{"compound": "InFeY3S7", "space_group": "P63, #173", "method": "PET-OMat-S (machine-learned potential)", "volume [Å³/atom]": 21.0}
{"compound": "TaCuTe2", "space_group": "P21/m", "method": "GGA-PBEsol", "formation energy [eV/atom]": -0.25}
{"compound": "Mg2TaN3", "space_group": "C2/m", "method": "r²SCAN", "electron effective mass [m_e]": 0.41}
{"compound": "Np2Se5", "space_group": "P42/nmc, #137", "method": "HISS", "remark": "doubtful: the k-mesh, or the interpolation on it, may be too coarse", "magnetic moment [μB/atom]": 1.14}
{"compound": "Mo5W4Nb", "space_group": "P4/mmm, #123", "system": "+2% strain along [001], no Poisson relaxation", "method": "SCAN+rVV10", "density of states within about 0.2 eV of the Fermi level [states/eV per atom]": 0.574}
{"compound": "ZrS2", "space_group": "R-3m, #166", "method": "r2SCAN+D3(BJ)", "shear modulus (Hill average) [GPa]": 19.93, "Young's modulus (Hill average) [GPa]": 50.78, "elastic constant C11 [GPa]": 140.3, "elastic constant C12 [GPa]": 28.65, "elastic constant C13 [GPa]": 10.35}
{"compound": "SnCdP2 chalcopyrite", "method": "HSE", "volume [Å³/atom]": 25.5}
{"compound": "C4H6N4O3S2", "space_group": "P-1", "method": "rVV10", "electron effective mass [m_e]": 2.69}
{"compound": "ordered Hf2.5Ti1.5Mo3", "space_group": "Pm, #6", "method": "BEEF-vdW", "remark": "doubtful: it includes the strain energy of another functional's geometry", "formation energy [eV/atom]": 0.05}
{"compound": "HNiSe2", "space_group": "Pmn21, #31", "method": "HSE", "calculated band gap [eV]": 0.00}
{"compound": "Zn3CdSiO6", "space_group": "R3m, #160", "method": "GGA-PBEsol", "remark": "doubtful: the gap is so narrow that the bands may be inverted", "electron effective mass [m_e]": 0.12}
{"compound": "C3H7NO2Te", "space_group": "P212121, #19", "method": "r2SCAN+D3(BJ)", "remark": "doubtful", "electron effective mass [m_e]": 3.51}
{"compound": "TaMn2S4", "space_group": "C2/m, #12", "method": "SevenNet-0 (machine-learned potential)", "remark": "without LO-TO splitting", "highest zone-center phonon [cm-1]": 368}
{"compound": "UAuSb2", "space_group": "P4/nmm", "system": "+2% biaxial strain in the (001) plane", "method": "HSE", "calculated band gap [eV]": 0.00}
{"compound": "B20 MnSi", "space_group": "P213", "observed": "volume 11.82 Å³/atom (diffraction)", "method": "GGA-PBEsol", "volume [Å³/atom]": 11.3}
{"compound": "Sn3GaPt2Ca2", "space_group": "Cm, #8", "system": "P = 1.5 GPa", "method": "GGA-PBEsol", "volume [Å³/atom]": 21.0}